Simulation summary

Cu2Al3 [P-3m1] by r²SCAN => theoretical density 4.77 g/cm3, energy relative to the most stable decomposition products 29 meV atom⁻¹, cohesive energy (E_coh) 3.91 eV atom⁻¹, N(E_F) 0.19 per eV per atom
cristobalite-type BAsO4 [I-4, no. 82] by r2SCAN+rVV10 => volume 11 Å³ per atom; vs experimental value: volume = 11.26 Å³/atom (diffraction)
L10 TiGa, (1 0 0)-oriented surface by r²SCAN => surface formation energy 1.9 J m⁻²
InZr4S8 [R-3m, no. 166] by r2SCAN, from the optical spectrum => intraband plasma frequency 1.90 eV
Sc4As3Se [Cmmm, no. 65] by r2SCAN, harmonic => lowest zone-center optical phonon frequency from r2SCAN (imaginary modes shown as negative) 109 cm⁻¹, max. phonon frequency at q = 0 (r2SCAN, without NAC) 274 cm⁻¹, r2SCAN frequency of the softest cell-doubling mode (imaginary shown as negative) 79 cm⁻¹, largest-magnitude imaginary frequency in the r2SCAN phonon spectrum (shown as negative, 0 if none) 0 cm⁻¹, maximum phonon energy ħω_max (r²SCAN) 274 cm⁻¹, mode-averaged phonon frequency ω_avg from the r2SCAN meta-GGA 183 cm⁻¹
La2NiZn [P21/m, no. 11] by r2SCAN+rVV10 => intermediate-to-maximum principal plasma frequency ratio 0.98, total solar absorptance of a smooth, flat surface 38 %, luminous transmittance in daylight (10 nm film) 25 %, localised surface plasmon Q factor (−ε_1/ε_2) for 633 nm light 0.30, spectral reflectance at 633 nm 58 %, reflectance difference between polarizations at 633 nm 8 points
perovskite HoScO3 by HSE06 (remark: 4f levels left out) => calculated min. direct gap 6.40 eV, bandgap calculated with spin–orbit coupling (SOC) 6.38 eV; vs experimental value: HoScO3 (Pnma): band gap = 5.95 eV (film, ellipsometry)
In4GeSb2Te [I-42m, no. 121] by r2SCAN+rVV10 => theoretical density 5.59 g/cm3, energy relative to the most stable decomposition products 6 meV atom⁻¹, cohesive energy (E_coh) 3.03 eV atom⁻¹
Hf3O [R-3c], (10-10) surface by PBEsol => work function φ 3.2 eV
2H-Ag, (0001)-oriented surface by r²SCAN => surface formation energy 0.9 J m⁻²; vs experimental value: Ag (Fm-3m): mean surface energy = 1.14 J/m² (crystal-vapour)
LiInTeS [I212121, no. 24] by HSE06 => calculated min. direct gap 2.48 eV
Ca2GeS4 [Pnma, no. 62] by r²SCAN => theoretical density 2.62 g/cm3, energy relative to the most stable decomposition products -30 meV atom⁻¹, cohesive energy (E_coh) 4.45 eV atom⁻¹; vs experimental value: density = 2.58 g/cm³ (orthorhombic)